Simulation summary

crystal & space group & case & theory & remark & result & measured \\
\hline
TiRu$_6$Rh & Fm-3m & - & PET-OMat-S (machine-learned potential) & - & ΔE$_f$ -0.1 eV per atom & - \\
InCu$_2$SiS$_4$ & I-42m & - & PET-MAD-S 1.6 (machine-learned potential) & - & cell volume per atom 20 Å^3/atom & - \\
ScSn & Cmcm & - & hybrid DFT (HSE06) & without LO-TO splitting & maximum zone-center phonon frequency (no LO-TO splitting) 233 cm⁻¹ & - \\
Na2LiMoF6 & Fm-3m & - & HISS & doubtful & hole conductivity effective mass (directional harmonic mean) 5.104 m_0 & - \\
ScInN2 & Pmmn & - & HSE06+BSE & - & 589 nm refractive index with excitonic contributions included 3.020 & - \\
SbNO & Cc & - & hybrid DFT (HSE06) & - & average of the 4 shortest interatomic distances from the Sb site 1.920 Å & - \\
Y2CN2O2 & P63/mmc & +2.25% uniaxial strain along [0001], other dimensions held & PET-OMat-S (machine-learned potential) & - & strain energy per atom 4.909 meV per atom; uniaxial stress (tension positive) 4.868 GPa & - \\
Li$_2$AgSbS$_4$ & I-42m & in the Li$_2$AgAsS$_4$ lattice & DD-RSH-CAM & - & theoretical E$_g$ 3.2 eV & - \\
InGaN$_2$ & R3m & (0001) plane strained biaxially by +1% & hybrid DFT (HSE06) & - & theoretical E$_g$ 1.2 eV & In0.5Ga0.5N (alloy, wurtzite, P63mc): band gap 1.75 eV (film, 295 K, optical absorption) \\
CsCaAs & P4/nmm & - & DFT-PBEsol & - & electron band mass 0.22 m_0 & - \\
KSbTe2 & R-3m & - & PET-OMAD-S+D3(BJ) (machine-learned potential) & without LO-TO splitting & maximum zone-center phonon frequency (no LO-TO splitting) 162 cm⁻¹ & - \\
SiCl$_3$ & R-3 & - & r2SCAN+D3(BJ) & without LO-TO splitting & maximum zone-center phonon frequency (no LO-TO splitting) 619 cm⁻¹ & - \\